Calculated properties

At the GGA-PBE level, cubic Hf3SiO8 [P-43m, No. 215] (same cell size and shape as Hf3TiO8) shows a modulus of rigidity (Hill average) of 76.44 GPa, an isotropic Young's modulus in the Voigt–Reuss–Hill (VRH) scheme of 204.2 GPa, a stiffness matrix element C11 of 341.6 GPa, a stiffness matrix element C12 of 139.5 GPa and a stiffness matrix element C44 of 63.33 GPa.
At the r²SCAN level, SrMnS3 [P63mc] shows a magnetization M of 0.60 μ_B/atom.
According to PBE+D3(BJ), half-Heusler MgAuSn (external pressure of 3 GPa) has a mean atomic volume of 21.7 Å3/atom. Measurements on MgAuSn (F-43m) at ambient pressure find a volume of 21.95 Å³/atom (diffraction).
At the GGA-PBEsol level, rhombohedral AgIn [R-3m, No. 166] shows a density ρ of 9.317 g/cm3, a mean NN distance of 2.936 angstrom, a lattice parameter along the a axis of 3.154 angstrom, a length of lattice vector c of 13.82 angstrom and a ⟨dNN⟩ (Ag site, 6-fold coordination) of 2.936 angstrom.
According to GGA-PBE, an isolated sheet of ZrHf3S8 (same cell size and shape as ZrPb3S8) has a calculated smallest direct gap of 1.573 eV.
According to MACE-MPA-0 (machine-learned potential), monoclinic Pt2PdNiSi4 [Pm, No. 6] (-2.4% biaxial strain parallel to (100)) has a strain energy of 14.62 meV atom⁻¹ and an average in-plane stress (tensile positive) of -6.921 GPa.
According to mBJ, trigonal Al3SbAs2 [P3m1, No. 156] has a hole conductivity effective mass (directional harmonic mean) of 0.286 m_e.
At the GGA-PBEsol level, monoclinic La4B2N5 [C2/m, No. 12] (-1.6% strain applied along the [100] axis) shows a DOS near EF (about ±0.4 eV) of 0.142 states/eV per atom, a strain energy of 2.713 meV atom⁻¹ and a uniaxial tensile stress (negative in compression) of -3.721 GPa.
At the GGA-PBE level, trigonal Ga2AlN3 [P3m1, No. 156] shows a Debye temperature from elastic wave velocities of 678.5 K.
According to GGA-PBEsol, rhombohedral PtCo3SiS2 [R-3m, No. 166] (external pressure of 5 GPa) has a ΔV/V of -3.506 %.
At the GGA-PBEsol level, wurtzite AlN [P63mc] (remark: without LO-TO splitting) shows a highest-frequency Γ mode without LO–TO splitting of 712 cm-1. As measured, AlN (F-43m) has a highest zone-centre phonon of 646 cm⁻¹ (film, infrared spectroscopic ellipsometry).
According to GGA-PBEsol, tetragonal BaCaTi2O6 [P4/mmm, No. 123] (under uniaxial strain of +1% in the [110] direction, other dimensions fixed) has a strain energy of 1.058 meV atom⁻¹ and a uniaxial tensile stress (negative in compression) of 3.287 GPa.
At the PET-OMAD-S (machine-learned potential) level, rhombohedral perovskite KNbO3 (-1.6% strain applied along the [11-20] axis) shows a lowest optical-branch frequency at the BZ center (negative for an imaginary mode) of 122.1 cm-1.
According to rev-vdW-DF2, orthorhombic Sn2PI [Pmc2_1, No. 26] (-0.75% biaxial strain parallel to (100)) has a mean atomic volume of 30.9 Å3/atom.
According to GGA-PBEsol, a sheet of WCSe (+0.75% biaxial strain in its plane) has a mean NN distance of 2.025 angstrom, a vertical height h between the lowest and highest atoms of 4.000 angstrom, a shortest C–X distance (X in the first shell) of 2.014 angstrom and a longest C–X distance (X = first-shell neighbor) of 2.097 angstrom.
According to PET-MAD-S 1.6 (machine-learned potential), monoclinic In3GaN4 [C2/m, No. 12] (-0.8% biaxial strain parallel to (001)) has a mean atomic volume of 11.7 Å3/atom.